DFT results

We ran HSE06 on hexagonal antiperovskite Ba<sub>3</sub>SbN and found that its cell volume per atom is 33.3 Å3/atom.

We ran r2SCANh on KUS2 [R-3m] and found that its maximum local moment m<sub>max</sub> is 2.71 Bohr magnetons, its μ<sub>0M</sub> is 0.31 T and its ferromagnetic stabilization energy relative to the lowest competing magnetic order is 0.0 meV per magnetic atom.

When marcasite-type NaO<sub>2</sub> is calculated with HSE06, the theoretical direct gap E<sub>g</sub>^dir is 2.62 eV.

We ran the Bethe-Salpeter equation (on r2SCAN's bands, from G0W0's gap) on cubic K<sub>3</sub>TaS<sub>4</sub> [No. 217] (gap: G0W0) and found that its theoretical first bright exciton energy (based on the G0W0 gap) is 3.61 eV.

When monoclinic NaAgS [No. 12] is calculated with r²SCAN, the cell volume per atom is 23.2 Å3/atom.

We ran r2SCANh on rhombohedral NaLa<sub>3</sub>ZnO<sub>6</sub> [No. 167] and found that its theoretical direct gap E<sub>g</sub>^dir is 4.30 eV and its mass per unit volume is 6.68 g cm⁻³.

When Be2MnN2 [I4/mmm] is calculated with r2SCAN+rVV10, the E<sub>form</sub> is -0.82 eV/atom.

We ran r²SCAN on monoclinic BeGa<sub>2</sub>S<sub>4</sub> [No. 7] and found that its cell volume per atom is 19.4 Å3/atom.

When orthorhombic TlCuSe [No. 62] is calculated with r²SCAN, the cell volume per atom is 23.7 Å3/atom.

We ran r2SCAN+rVV10 on monoclinic Cu<sub>2</sub>WO<sub>4</sub> [No. 15] and found that its E<sub>form</sub> is -1.52 eV/atom.

We ran r²SCAN on Cs₂ThI₃Cl₃ [P31m, #157] and found that its cell volume per atom is 44.6 Å3/atom.

We ran r²SCAN on hexagonal Gd<sub>3</sub>AuAl<sub>5</sub> [No. 189] (remark: the magnetic order is undecided) and found that its magnetization M is 0.00 μ_B/atom.

When orthorhombic WNiP [No. 62] is calculated with r²SCAN, the mass per unit volume is 12.42 g cm⁻³, the E<sub>compound</sub> − E<sub>competing</sub> phases is 81 meV per atom, the cohesive energy is 5.65 eV/atom and the density of states at the Fermi level is 0.81 per eV per atom.

We ran r2SCAN+U on tetragonal Li<sub>2</sub>MgSiO<sub>4</sub> [No. 121] and found that its cell volume per atom is 10.0 Å3/atom. When Li2MgSiO4 (P21/c) is measured, the volume is 10.51 Å³/atom (diffraction).

When orthorhombic Cr<sub>2</sub>SI<sub>2</sub> [No. 70] is calculated with r2SCAN+rVV10, the maximum local moment m<sub>max</sub> is 3.42 Bohr magnetons, the μ<sub>0M</sub> is 0.63 T and the ferromagnetic stabilization energy relative to the lowest competing magnetic order is 13 meV per magnetic atom.

We ran r²SCAN on trigonal Gd<sub>3</sub>Pt<sub>2</sub>AuBi<sub>3</sub> [No. 156] and found that its shear modulus G is 28 GPa and its modulus of elasticity is 76 GPa.